First-principles data

Compound & Space group & System & measured & Functional & Result \\
\hline
EuAl2O(BO3)2 & R32 & - & - & LDA & attenuation length at a wavelength of 30.4 nm from time-dependent DFT 22.9 nm; attenuation length at a wavelength of 58.4 nm from time-dependent DFT 11.1 nm; 30.4 nm reflectivity calculated with time-dependent DFT 0.82 %; 58.4 nm reflectivity calculated with time-dependent DFT 5.0 % \\
gamma-InSe & R3m & - & electronic permittivity 7.34 (layered, in the basal plane, reflectivity) & r²SCAN with independent particles and rev-vdW-DF2's gap & ion-clamped dielectric constant within the independent-particle approximation (IPA) 9.80; difference in optical absorption threshold between polarizations 1.04 eV \\
Zr6TcSb2 & P-62m & - & - & r²SCAN & enthalpy of formation -0.59 eV atom⁻¹ \\
Bi(HCO2)3 & R3m & - & - & r²SCAN & cell volume per atom 10.1 Å³ per atom \\
Ta2AlC MAX phase & P63/mmc & - & - & r²SCAN, for the best-conducting or the mean polarisation & first plasmon energy E_p (best-conducting or mean polarisation) 21.37 eV \\
LiAgTe & Pnma & - & - & r²SCAN & cell volume per atom 22.7 Å³ per atom \\
RbPd2As2 & Pnma & - & - & r²SCAN+rVV10 & enthalpy of formation -0.50 eV atom⁻¹ \\
AgBiTi2O6 & Cm & gap: HSE06, wavelength: 1550, thickness: 500 & - & r²SCAN with independent particles and HSE06's gap & difference in optical absorption threshold between polarizations 0.31 eV; absorption coefficient at 1550 nm 0.00 per μm; ion-clamped dielectric constant within the independent-particle approximation (IPA) 5.64; reciprocal dispersive power 19.8 \\
CrO(OH) & Pmn21 & - & linear thermal expansion coefficient 11 10⁻⁶/K (300 to 700 K, synchrotron X-ray diffraction) & a learned potential, quasi-harmonic to first order, on a structure that the potential relaxed and DFT didn't & orientationally averaged coefficient of linear thermal expansion α at 300 K from a machine-learned interatomic potential 5.8 ×10⁻⁶ K⁻¹; average linear CTE (300–1000 K, MLIP) 7.9 ×10⁻⁶ K⁻¹; average Grüneisen parameter at 300 K from a machine-learning potential 1.11; thermal pressure coefficient at 300 K from a machine-learning potential 3.25 MPa/K; a-axis CTE at 300 K (MLIP) 4.5 ×10⁻⁶ K⁻¹; b-axis CTE at 300 K (ML potential) 7.4 ×10⁻⁶ K⁻¹ \\
ZnB2Se4 & I-4 & - & - & perturbation theory for the dielectric response (r²SCAN) & high-frequency dielectric constant ε_∞ used in the polaron model 7.22 \\
AgFeSe2 & Pna2_1 & - & - & r²SCAN+rVV10 & electron density-of-states effective mass 6.59 m₀; minimum directional electron effective mass 2.49 m₀; largest principal value of the conduction-band effective mass tensor 7.36 m₀; splitting between the lowest and next conduction bands at the conduction band minimum 0.02 eV; DOS effective mass m_d* for holes 0.61 m₀; effective hole mass m_h* along the direction of smallest mass 0.41 m₀ \\
Hg2AlPSe2 & Cc & - & - & r²SCAN & electron effective mass m* 0.11 m₀ \\
NaSc(SO4)2 & C2/m & - & - & r²SCAN & enthalpy of formation -2.17 eV atom⁻¹ \\
BeB2 & P6_3/mmc & - & BeB2 (phase not stated): formation enthalpy -15.5 kcal/mol (298 K) & r²SCAN & enthalpy of formation 0.14 eV atom⁻¹ \\
LuHS & P-6m2 & - & - & r²SCAN & volumetric mass density 8.23 g/cm3; E_compound − E_competing phases -103 meV per atom; atomisation energy per atom 4.91 eV atom⁻¹ \\
BaZn2P2 & Pnma & temperature: 300 & BaZn2P2 (I4/mmm): volume 21.37 Å³/atom (diffraction) & self-consistent phonons (a learned potential corrected by PBEsol, on DFT's structure as the potential relaxed it when warm) & lowest static phonon frequency in the supercell at 300 K from SCPH with a PBEsol-corrected machine-learning potential 38 cm⁻¹; lowest static phonon frequency among modes that double the unit cell at 300 K from SCPH using a potential corrected to PBEsol 38 cm⁻¹; static SCPH frequency of the lowest Γ-point optical mode at 300 K with a PBEsol-corrected potential 57 cm⁻¹; anharmonicity measure σ at 300 K including zero-point motion (SCPH, PBEsol-corrected potential) 0.26; volume per atom at 300 K (SCPH, PBEsol-corrected ML potential) 20.71 Å³ per atom; SCPH phonon free energy at 300 K using a machine-learned potential corrected to PBEsol -20.6 meV per atom \\